Q: What does r²SCAN give for a Ga atom (bonded to 5 O; 3.88 Å from the defect) at an O vacancy (charge +2; the missing O was bonded to 2 Ga and 2 Zn; nearest metals Ga at 2.2 Å, Ga at 2.4 Å, Zn at 2.5 Å, Zn at 2.7 Å and Ga at 3.0 Å) in a-GaZnO (Ga:Zn = 5:1) (remark: not checked against measurements; a learned potential made the glass; includes a lasting rearrangement of the glass; without the cell's charged background, about 0.2 eV higher per unit of positive charge; with the core hole its sign may differ)?
A: The initial-state Ga 1s binding-energy shift (relative to its element's mean in the defect-free film) is 0.16 eV and the initial-state Ga 1s binding-energy shift (relative to the same atom without the defect) is 0.14 eV.

Task: estimate the r2SCAN+rVV10 result for wurtzite AlN with 8.33% Zn and 8.33% Si on the cation sublattice (Al40Zn4Si4N48 SQS (one configuration), (0001) film strained biaxially by +3%, homogeneous +P to -P or reverse switching through the layered hexagonal structure) (remark: this method missed its lab check; real films switch at far lower fields).
Answer: intrinsic coercive field from the path's steepest slope (forward) 26.5 MV/cm and intrinsic coercive field from the path's steepest slope (backward) 27.0 MV/cm

Q: What does PBE0-D3(BJ) give for the gas-phase reaction SiF3(OAc) → SiF3 + OAc?
A: The shortest Si-O distance to the leaving ligand in the reactant is 1.638 Å, the longest Si-O distance to the leaving ligand in the reactant is 2.832 Å, the total Wiberg-Mayer bond order to the leaving ligand is 0.76, the relaxed force constant of the bond that breaks is 435 N/m, the Bader charge on the leaving ligand in the reactant is -0.81 e and the electronic dissociation energy to unrelaxed fragments is 525 kJ/mol.

Q: What does PBEsol on r2SCAN+rVV10 geometries give for (Sr, F) co-doped rutile TiO2 with 1 Sr replacing Ti and 2 F replacing O in 8 formula units (energetically preferred among the configurations studied, free of stress, space group No. 44 (Imm2), a ≤ b (ideal rutile host axes)) (remark: not checked against measurements)?
A: The mean Born effective charge of O along a is -2.69 e, the mean Born effective charge of O along b is -2.69 e, the mean Born effective charge of O along c is -2.88 e, the mean Born effective charge of F along a is -1.23 e, the mean Born effective charge of F along b is -1.23 e and the mean Born effective charge of F along c is -2.17 e.

Task: estimate the HSE06 ΔSCF result for an O atom (bonded to 1 Al at 1.78 Å, 1 Ga at 1.86 Å and 1 In at 2.14 Å; 0.3 Å into the In0.5Ga0.5As from the interface) in a stack of Al2O3 on the cation-terminated In0.5Ga0.5As(001) surface (remark: atoms' shifts narrowly missed their lab check; one small model of the interface; the alloy is an ordered stand-in; includes this model's interface dipole).
Answer: core-level O 1s binding-energy shift (relative to the mean line inside the amorphous Al2O3) -1.24 eV

Q: What does r2SCAN with spin–orbit coupling give for CaAu [Cmcm, No. 63] (after r2SCAN structural relaxation, unit cell with a < c < b)?
A: The ballistic conductance per area (across the (001) plane) is 0.616 ×10¹⁵ S/m², the ballistic conductance per area (across the (100) plane) is 0.394 ×10¹⁵ S/m², the ballistic conductance per area (across the (010) plane) is 0.472 ×10¹⁵ S/m², the ballistic conductance per area (across the (110) plane) is 0.414 ×10¹⁵ S/m², the ballistic conductance per area (across the (101) plane) is 0.560 ×10¹⁵ S/m² and the ballistic conductance per area (across the (011) plane) is 0.601 ×10¹⁵ S/m².

Q: What does r2SCAN-D4//ωB97X-D3(BJ) give for the electron-impact fragmentation of AlH(OH)2 gas into the positive ion AlH(OH)⁺ and the negative ion OH⁻ (remark: not checked against measurements)?
A: The thermochemical threshold energy at 0 K is 10.96 eV.

Q: What does optB86b-vdW on r2SCAN geometries give for the Pt_Mo defect in MoSi2 [I4/mmm, No. 139] (remark: not checked against measurements; may not be converged with the cell's size)?
A: The solution energy (against bulk Pt and bulk Mo) is 1.95 eV.

Q: What does PBEsol on r2SCAN+rVV10 geometries give for an unsupported (211) nanosheet comprising 3 cationic layers of antipolar Pbca-ZrO2 (indexing cell: 10.1 × 5.3 × 5.1 Å, adsorbates: none) (remark: not checked against measurements)?
A: The surface energy (mean of both faces) is 1.20 J/m2, the energy relative to the bulk monoclinic (P21/c) phase is 607.1 meV per cation, the energy of the crystal that it was cut from relative to the bulk monoclinic (P21/c) phase is 41.0 meV per cation and the magnitude of the difference between its faces' vacuum levels is 0.00 eV.

Task: estimate the transition-state theory on r2SCAN+rVV10 (no better than guessing on published processes) result for the initial uptake of MoCl5 after the inhibitor benzenethiol (100 Pa; a layer with a one-molecule gap in each cell wherever it stays) on clean Mo(110) vs. amorphous SiO2 with 4.1 OH/nm² (p_precursor = 10 Pa) (remark: this method missed its lab check on sticking probabilities; first steps on ideal surfaces, not a film's selectivity; one patch of a glass that a learned potential made; the slab has a lower form; this approach missed its lab check on selectivity; uptake on Mo(110) may be too high; uptake on SiO2 may be too low).
Answer: log10 of the uptake rate on Mo(110) over that on SiO2 (250 °C) 1.0, log10 of the uptake rate on Mo(110) over that on SiO2 (400 °C) 1.8 and log10 of the uptake rate on Mo(110) over that on SiO2 (550 °C) 2.2

Q: What does ωB97M-V/SMD//B3LYP-D4 give for the aqueous-phase attack of the OH⁻ ion that cleaves the Si–N bond of Si(NH2)F2-N(SiH3)2 (a cluster representing silicon nitride) (with 3 extra explicit water molecules and 1 M etchant, via an associative route) (remark: this method missed its lab check; ωB97M-V's Si-N barriers are far below those from measured etch rates)?
A: The gas-phase electronic part of the Gibbs energy barrier at 25 °C is 105.5 kJ/mol, the continuum solvation part of the Gibbs energy barrier at 25 °C is -38.5 kJ/mol, the zero-point part of the Gibbs energy barrier at 25 °C is -3.4 kJ/mol, the thermal enthalpy part of the Gibbs energy barrier at 25 °C is -1.4 kJ/mol and the entropic (-TΔS) part of the Gibbs energy barrier at 25 °C is 0.1 kJ/mol.

Task: estimate the PBE0-D3(BJ)//ωB97X-D3(BJ) result for the gas-phase ligand exchange ScCp2Cl + BH3 → ScHCp2 + BH2Cl (remark: not checked against measurements).
Answer: reaction enthalpy at 298 K 114.1 kJ/mol

Q: What does transition-state theory on rev-vdW-DF2//r2SCAN+rVV10 give for the reaction MoCl5 → MoCl4* + Cl* at a full inhibitor layer of (dimethylamino)trimethylsilane (bound by SiMe3(NMe2) + H* → SiC3H9* + C2H7N; 3.9 per nm²), less one molecule per cell, on amorphous Ta2O5 with 4.7 OH per nm² (1.27 nm² cell, gas at 10 Pa) (remark: not checked against measurements; a higher saddle may lie on the way; a product has no bond to the surface, and might desorb; an unconfirmed saddle; one patch of a glass that a learned potential made; the product can fall back, so it assumes a further step that takes 1 s; the slab has a lower form; with estimated vibrations)?
A: The log10 of the net rate per site in s⁻¹, ignoring competing reactions (250 °C) is -4.8, the log10 of the net rate per site in s⁻¹, ignoring competing reactions (400 °C) is -6.4 and the log10 of the net rate per site in s⁻¹, ignoring competing reactions (550 °C) is -7.6.

Task: estimate the HSE06-D3(BJ)//r2SCAN+rVV10 result for the reaction CH3* → CH3(g) (desorption of a radical) at a surface C atom on otherwise H-covered diamond(001)-2×1 (a neighbouring C bears H, 1.01 nm² cell) (remark: not checked against measurements).
Answer: desorption energy 4.02 eV

Task: estimate the PBE0-D3(BJ) on r2SCAN+rVV10 geometries result for the reaction Si-N + NH3 → Si-NH2 + H-N of one molecule with one Si-N bond in amorphous silicon nitride with 20 at.% incorporated H (SiN:H, simulated as Si44N62H26) (representative scissile bond of 1.75 Å, attacked Si center 4-fold coordinated by N, departing N 3-fold by Si, angled 116° and 125° from that bond) (remark: barely checked against measurements; the glass is a bond-switching model; probably about 0.2 eV too low, to judge by coupled cluster on molecules; the attacked bond doesn't fully break).
Answer: transition-state energy (relative to the free gas and the empty glass) 2.75 eV and activation barrier (from the molecule's lowest state beside the bond) 3.06 eV

Task: estimate the r2SCAN+rVV10 result for the etch step HBr(g) → Br (on 3 Y) + H (on 1 O) (HBr splitting its H-Br bond, starting over Y and O) on clean bixbyite-type Y2O3(111) (1.94 nm² supercell).
Answer: zero-point correction to the reaction energy (from the separated reactants to the product) 0.14 eV

Task: estimate the rev-vdW-DF2//r2SCAN+rVV10 result for the reaction Ge2H6(g) → GeH3* + GeH3* (dissociative adsorption; GeH3 goes to the Si atom and GeH3 to the P atom) at the two atoms of one dimer (bare Si and bare P) on otherwise H-saturated Si(001)(2×1) (surface cell area 2.36 nm²) (remark: not checked against measurements).
Answer: adsorption energy before reaction (negative if bound) -0.41 eV and reaction energy (from the separated reactants to the product) -0.79 eV

Q: What does r2SCAN+rVV10 give for tBuOH adsorbed on bare monoclinic HfO2(-111) (coverage 0.76 per nm², intact) (remark: at best metastable, as a reacted form is lower in r2SCAN+rVV10)?
A: The shortest bond from adsorbate O to surface Hf is 2.20 Å, the shortest hydrogen bond (O-H···O, from the adsorbate's H to the acceptor) is 1.50 Å, the largest change in O-H bond length on adsorption is 0.083 Å and the largest change in C-O bond length on adsorption is 0.016 Å.

Task: estimate the PBE0-D3(BJ) on r2SCAN+rVV10 geometries result for the reaction Si-O + HCl → Si-Cl + H-O of one molecule with one Si-O bond in OH-containing amorphous SiO2 (OH/Si molar ratio 1/6, cell composition Si36O75H6) (for one 1.64 Å Si–O bond chosen for its low-energy transition state, attacked Si coordinated by 4 O, leaving O by 2 Si, Si–O–Si angle 125°) (remark: the glass is a bond-switching model).
Answer: calculated gap of the cell at Γ (before the molecule comes) 8.32 eV, calculated gap of the cell at Γ (with the molecule beside it, before it reacts) 8.15 eV and calculated gap of the cell at Γ (in the product) 8.05 eV

Q: What does PW6B95-D3(BJ)//ωB97X-D3(BJ) give for the gas-phase reaction HCl + cyclo[CH2SiH2CH2SiH2] → CH3SiH2CH2SiH2Cl (second reactant: a molecular model of a carbosilane ring of two Si; surface modeled: a low-k organosilicate) (remark: not checked against measurements)?
A: The reaction enthalpy at 298 K is -172.0 kJ/mol.

In experiments on TaNiB2 (Pnma), a = 6.041, b = 3.104, c = 8.171 Å (diffraction, on the paper's own axes).
Task: estimate the r²SCAN result for TaNiB2 [Pnma, No. 62] (cell setting with b < a < c).
Answer: lattice constant a 5.992 Å, lattice constant b 3.108 Å and lattice constant c 8.132 Å

Task: estimate the RPBE//rev-vdW-DF2 result for dissociation of adsorbed SiCl3 into SiCl2* and Cl* on Si-terminated t-WSi2(112) (tetragonal) (remark: not checked against measurements).
Answer: reaction energy (each species adsorbed separately) -0.19 eV

Task: estimate the r2SCAN+rVV10 on rescaled rev-vdW-DF2 geometries result for one substitutional fluorine atom on the titanium sublattice 2.8 Å beneath the Si/Ti-terminated (131) facet of TiSi2 in the C54 structure (indexed with a < b < c, F off-site after relaxation) (remark: the same calculation in rev-vdW-DF2 missed its lab check on pure metals; a host atom moved far off its site).
Answer: substitution energy (F taken from gaseous HF minus ½ H2, Ti returned to solid Ti) 3.98 eV

Q: What does r2SCAN on r2SCAN+rVV10 geometries give for a surface Zn atom (bonded to 3 O, and to O of the adsorbate; 1.4 Å below the adsorbate-free surface's top heavy atom; one of 2 alike) beside reacted acetylacetone (enol) (split into C5H7O2 (on Zn) and H (on O)) on hydroxylated wurtzite ZnO(0001), with 5.6 bridging OH per nm² (coverage 0.92 per nm²) (remark: the slab has an unscreened polarization field; other products may be lower)?
A: The Bader charge of Zn (ground state) is 1.30 e, the Bader charge of Zn (with the core hole, counting its charge) is 1.90 e and the range of the initial-state Zn 2p3/2 shifts over the like atoms (highest less lowest) is 0.19 eV.

Task: estimate the LAK on r2SCAN geometries result for an In atom (bonded to 6 O at 2.10 to 2.34 Å) in amorphous In-Ga-Zn oxide (In:Ga:Zn = 3:1:1) (defect-free, quenched sample 4) (remark: such values missed their lab check, which had only other elements; a learned potential made the glass).
Answer: quadrupole coupling C_Q of ¹¹⁵In -195 MHz

Task: estimate the r2SCAN-D4//ωB97X-D3(BJ) result for dissociative electron capture by gaseous YCl3(AsH3) to give YCl2(AsH3) + Cl⁻ (remark: not checked against measurements).
Answer: thermochemical threshold energy at 0 K 2.11 eV

Task: estimate the r2SCAN-D4//ωB97X-D3(BJ) result for dissociative ionization of gaseous RuO2H2 into RuO2H + H⁺ + 2 e⁻ by electron impact (remark: not checked against measurements).
Answer: thermochemical threshold energy at 0 K 16.63 eV

Q: What does transition-state theory on r2SCAN+rVV10 give for HfCl4 adsorbed on a full inhibitor layer of ethanethiol (bound by EtSH → C2H5S* + ½ H2; 6.3 per nm²) on clean (0001) facet of Ru (1.57 nm² slab cell, gas phase at 10 Pa) (remark: not checked against measurements; with estimated vibrations)?
A: The log10 of the equilibrium fractional coverage by the intact molecule, ignoring reactions (250 °C) is -9.5.

Q: What does r2SCAN+rVV10//rev-vdW-DF2 give for the reaction 3 Rh(acac)3(g) + 2 Si2H6(g) → Rh3Si4(s) + 9 CH3CCH(g) + 9 CH2CO(g) + 3/2 H2(g) + 9 H2O(g) (acac: acetylacetonate) (remark: this method missed its lab check, putting depositions too far uphill)?
A: The electronic reaction energy is 24.33 eV, the reaction free energy with each gas at 1 bar (200 °C) is 4.09 eV, the reaction free energy with each gas at 1 bar (300 °C) is 0.21 eV and the reaction free energy with each gas at 1 bar (400 °C) is -3.62 eV.

Task: estimate the scalar-relativistic r2SCAN result for an isolated pair of neutral Cr and Tc atoms (lowest electronic state found, spin-unrestricted).
Answer: expectation value of S² (1.2 Å apart) 0.78, expectation value of S² (1.3 Å apart) 0.79, expectation value of S² (1.4 Å apart) 0.93, expectation value of S² (1.5 Å apart) 0.88, expectation value of S² (1.6 Å apart) 1.14 and expectation value of S² (1.8 Å apart) 2.02

Task: estimate the DFT-LDA result for wurtzite ZnO with S on 2.08% of the anion sites (stress-free, Zn48O47S cell, single domain) (remark: not checked against measurements).
Answer: elastic constant C11 218 GPa, elastic constant C12 136 GPa, elastic constant C13 121 GPa, elastic constant C33 236 GPa and elastic constant C44 38 GPa

Q: What does ωB97X-D3(BJ) give for the reactant complex of the gas-phase reaction Al(CH3CH(CH3)O)(CH3)2 + cyclo[NHSiH2NHSiH2] → Al(NHSiH2NHSiH2OCH(CH3)2)(CH3)2 (singlet; second reactant: a molecular model of a silazane ring of two Si; surface modeled: silicon nitride)?
A: The total Hirshfeld charge on the first reactant's atoms is -0.25 e.